DFT-PBEsol run on Co2 Ni1 Si6(100) slab in I4/mmm, 7.5 Å thick layer finished: E_surf = 1.87 J/m^2
DFT-PBEsol run on MoGeSi in I4mm, neutral Ge-on-Mo antisite, 27-atom cell finished: electronic DOS in a window of about ±0.4 eV centered on the Fermi energy = 0.274 states/eV per atom
DFT-r2SCAN run on As1 Au1 Ca1 in P63/mmc, Ca-site La (La(Ca)), 12.5% La-doped finished: cell length a = 4.427 Å, c = 8.011 Å, ⟨d⟩ from the doped site to its 12 NNs = 3.258 Å, volume change per atom = 1.011 %
DFT (LDA) run on Cd3 S2 Se1 in P3m1, Cd-site Ga (Ga(Cd)) (site 5 of 6), substitution level 1/18 (remark: doubtful: it includes the strain energy of another functional's geometry) finished: substitutional energy = 0.68 eV
DFT-HSE06 run on Bi4Sb2STe8 in C2/m finished: theoretical Eg^dir = 0.620 eV
DFT-PBE run on Bi3 Ge2 Sb3 Se12 Sn1, 2D form finished: electronic DOS in a window of about ±0.4 eV centered on the Fermi energy = 0.149 states/eV per atom
PBE+D3(BJ) run on ordered In0.75Ga0.25Se in P3m1, neutral vacancy on the In sublattice (V(In)) (site 2 of 3), 32 atoms/cell (remark: doubtful) finished: net magnetic moment of the simulation cell (spin only) = 0.333 μ_B, maximum site-projected spin moment = 0.057 μ_B
MACE-MPA-0 (machine-learned potential) run on Ge2 Sb2 Te5(010) slab in Cm, 9.0 Å thick layer finished: E_surf = 0.14 J/m^2
DFT (LDA) run on ordered Sb2Se0.75S2.25 in Pm (remark: doubtful: it includes the strain energy of another functional's geometry) finished: ΔH_mix relative to Sb2Se3 (Pnma) and Sb2S3 (Pnma) = 1.285 meV/atom
DFT-PBE run on Cu, (111)-oriented slab, thickness ≈ 10 Å, Ag substituted for the outermost Cu finished: electron work function = 4.70 eV
AM05 run on rock-salt CaS(001) slab, 8.5 Å thick layer (remark: doubtful) finished: theoretical Eg^dir = 2.031 eV; vs lab value: bulk CaS (Fm-3m): smallest direct gap = 5.34 eV
DFT-PBE run on ordered Hf0.5Zr0.5N in C2/m finished: formation energy from the elements = -1.76 eV atom⁻¹